Task: estimate the SCAN result for Ni.
Answer: elastic tensor component C12 205.8 GPa, elastic tensor component C44 178.2 GPa, largest atomic spin magnetic moment 0.769 μ_B, Poisson's ratio (Voigt–Reuss–Hill average) 0.291, speed of sound (longitudinal, polycrystalline) 6.646 km/s and transverse acoustic velocity vT in polycrystalline form 3.609 km/s
Measurements on it find a C12 of 152 GPa (single crystal, 293 K, adiabatic), a C44 of 124 GPa (cubic, single crystal, 298 K, adiabatic), an ordered moment of 0.62 μB (for Ni, neutron scattering), a Poisson's ratio of 0.31 (fcc), a longitudinal speed of sound of 6030 m/s and a transverse speed of sound of 2.96 km/s (polycrystal, 293 K).

Task: estimate the DFT (PBEsol) result for fcc Co.
Answer: elastic tensor component C12 196.6 GPa, elastic tensor component C44 167.1 GPa, largest atomic spin magnetic moment 1.669 μ_B, Poisson's ratio (Voigt–Reuss–Hill average) 0.292, speed of sound (longitudinal, polycrystalline) 6.536 km/s and transverse acoustic velocity vT in polycrystalline form 3.542 km/s
Experimentally, it has a C12 of 160 GPa (298 K), a C44 of 92 GPa (298 K) and a Poisson's ratio of 0.337 (β (fcc), 298 K). Experimentally, Co (cubic close-packed (fcc), nanocrystalline, Fm-3m) has an ordered moment of 1.8 μB (film, 21.6 nm, for Co, 300 K, SQUID magnetometry). Experimentally, Co (fcc + hcp) has a transverse speed of sound of 2.98 km/s (polycrystal, cast, mixed 33% fcc and 67% hcp). Experimentally, Co (hcp, P63/mmc) has a longitudinal speed of sound of 5730 m/s (293 K).